formula & space group & system & functional & remark & result & expt. \\
\hline
ordered WSn0.2Si1.8 & Fmm2 & - & PBE & - & volumetric mass density 9.973 g/cm3; avg. NN distance rNN 2.607 angstrom; a 4.637 angstrom; b-axis lattice constant 23.13 angstrom; lattice parameter c 8.014 angstrom; average of the 10 shortest interatomic distances from the Sn site 2.715 angstrom & - \\
wurtzite indium(III) phosphide & - & - & r2SCAN & - & cell volume per atom 25.7 Å^3/atom & InP (F-43m): volume 25.41 Å³/atom (diffraction) \\
ordered Ge1.5Si1.5N4 & R3 & at the lattice parameters of Hf3Si3N8 & PBE & - & avg. NN distance rNN 1.802 angstrom; average of the 4 shortest interatomic distances from the Ge site 1.943 angstrom & - \\
Hf2CSi & Pmmn & 3 GPa & PBE & - & density of states within about 0.2 eV of the Fermi energy 0.259 states/eV per atom & - \\
SiNb2N3 & P-3m1 & -1.2% biaxial strain in the (0001) plane & PBEsol & - & density of states within about 0.4 eV of the Fermi energy 0.316 states/eV per atom & - \\
SnCdCl4 & C2/m & - & LDA & - & cell volume per atom 25.2 Å^3/atom & - \\
ordered Ba0.5Sr0.5Mg2As2 & P-3m1 & - & PET-MAD-S 1.6 (machine-learned potential) & without LO-TO splitting & highest optical phonon frequency at Γ 296 1/cm & - \\
IrHf3Si4 & Pm & at the lattice parameters of Ti3IrSi4 & r2SCAN+rVV10 & - & calculated Eg 0.00 eV & - \\
NbTiSi2 & Immm & - & PBEsol & - & E_form -0.54 eV per atom & - \\
ordered Sc0.5Al0.5N & P4/mmm & 3 GPa & PBEsol & - & cell volume per atom 9.8 Å^3/atom & - \\
ordered Sc0.5In0.5N & P3m1 & - & PBE & - & calculated min. direct gap 1.375 eV & - \\
NaSn3 & Pm-3m & +2.4% uniaxial strain along [001] & PW91 & - & density of states within about 0.2 eV of the Fermi energy 0.436 states/eV per atom & - \\